When hexagonal MoSTe (space group P63mc) is calculated with r²SCAN+D3(BJ), the volume is 21.2 Å³/atom.
Experiment gives GeTe (R3m) an electron affinity of 4.2 eV (2e+20 carriers per cm³, from Al-Al2O3-GeTe junction, tunnelling). When a two-dimensional crystal of orthorhombic GeTe (space group Ibam) (layer number N = 1) is calculated with rev-vdW-DF2, the electron affinity is 4.76 eV.
When the (010) surface of SnSi2Ge3 (space group Imm2) (18.2 Å film, hydrogen-capped) is calculated with HSE06, the computed smallest direct gap is 1.073 eV.
When a neutral hafnium antisite on the zirconium site (HfZr) in orthorhombic HfZrAl (space group Ima2) (supercell size: 24 atoms, reference: pure elements) is calculated with PBE (remark: doubtful: it includes the strain energy of another functional's geometry), the defect formation energy is 0.02 eV.
When a two-dimensional crystal of β-H2NiO2 (layer number N = 1) is calculated with r²SCAN+rVV10, the ionization energy is 2.82 eV.
When rhombohedral W6Cr7 (space group R-3m) is calculated with PBE, the lattice constant a is 4.821 Å, the lattice constant c is 26.64 Å, the density is 13.63 g/cm³, the mean distance to the nearest neighbour is 2.530 Å and the shortest distance between two atoms is 2.393 Å.
We ran PBE+D3(BJ) on a neutral Se vacancy in Zr2SeTe3 (space group P3m1) (24-atom cell) and found that its density of states within about 0.4 eV of the Fermi level is 0.446 states/eV per atom.
When the cubic PbGe (110) surface (space group F-43m) (film 9.1 angstroms in thickness) is calculated with PBE (remark: doubtful), the density of states within about 0.2 eV of the Fermi level is 0.192 states/eV per atom.
When the orthorhombic Mn2FeGe (100) surface (space group Ama2) (film 8.2 angstroms in thickness) is calculated with PBEsol, the surface energy is 2.17 J/m2.
We ran PBE on a neutral Ge vacancy (site 1 of 2) in GeSi2N4 (space group Pm) (28-atom cell, from the pure elements) (remark: doubtful) and found that its defect formation energy is 8.96 eV.
When hexagonal Cs3CuO (space group P63/mmc) is calculated with PBE+D3(BJ) (remark: doubtful), the mean electron mass is 0.72 m_e.
When bulk Sb2Se3 (orthorhombic, Pnma) is measured, the smallest direct gap is 1.17 eV (298 K). When a two-dimensional crystal of orthorhombic Sb2Se3 (thickness of 2 layers) is calculated with LDA, the computed smallest direct gap is 0.775 eV.
We ran PBEsol on a neutral missing germanium atom (VGe) (site 2 of 2) in monoclinic ordered Sn1.5GeSi0.5N4 (space group Pm) (cell size N_atoms = 28) and found that its mean outward shift of the defect site's first shell of neighbours is 0.133 Å and its largest shift of a host atom is 0.355 Å.
When Ti substituting for Sc in Na3ScCl6 (space group P21/c) (1 in 4) is calculated with r2SCAN (remark: doubtful: it includes the strain energy of another functional's geometry), the substitution energy is 2.22 eV.
We ran r2SCAN on a neutral missing tellurium atom (VTe) (next to 3 Sc) in rhombohedral ScSbSeTe2 (space group R3m) (-1% biaxial strain in the (0001) plane of the ordered structure, 35-atom supercell, referenced to the pure elements) (remark: doubtful: it includes the strain energy of another functional's geometry) and found that its defect formation energy is 2.76 eV.
In the lab, ZnIn2Se4 (I-42m) shows a band gap of 2.0 eV (film, 295 K, optical absorption). We ran HSE06@PBE on the (101) surface of defect stannite ZnIn2Se4 (space group I-42m) (10.5 Å film) and found that its computed smallest direct gap is 1.823 eV.
When Heusler ZrCu2Al (space group Fm-3m) is calculated with LDA (remark: doubtful: it includes the strain energy of another functional's geometry), the energy of formation is -0.37 eV/atom.
When Ge2SiC3 (space group Cm) is calculated with MACE-MPA-0 (machine-learned potential), the lowest optical phonon at the zone centre (negative if imaginary) is 148.0 cm⁻¹.
We ran PBE on the (10-10) surface of α-NaS (space group P-62m) (17.6 Å film) and found that its computed band gap is 0.23 eV.
When Cu2NiO4 (space group Imma) is calculated with PBEsol, the density of states within about 0.4 eV of the Fermi level is 0.666 states/eV per atom.
When the (010) surface of marcasite-type FeSe2 (space group Pnnm) (5.8 Å film) is calculated with PBEsol (remark: doubtful: it includes the strain energy of another functional's geometry), the surface energy is 1.19 J/m2.
When monoclinic Bi2InSbS2Te4 (space group Pm) is calculated with PBE+D3(BJ), the density is 6.934 g/cm³, the mean distance to the nearest neighbour is 2.881 Å, the lattice constant a is 7.290 Å, the lattice constant b is 4.175 Å, the lattice constant c is 9.969 Å and the β of the conventional cell is 104.0 °.
We ran PBEsol on a mercury dopant on an indium site (HgIn) in beta-tin-type InSb (biaxial ε_∥ = -1% on (001), 6.25% Hg) and found that its density of states within about 0.4 eV of the Fermi level is 0.426 states/eV per atom.
We ran PBEsol on a neutral silicon antisite on the tungsten site (SiW) (site 1 of 2) in trigonal WSiC2 (space group P3m1) (supercell size: 32 atoms, reference: pure elements) and found that its defect formation energy is -0.31 eV.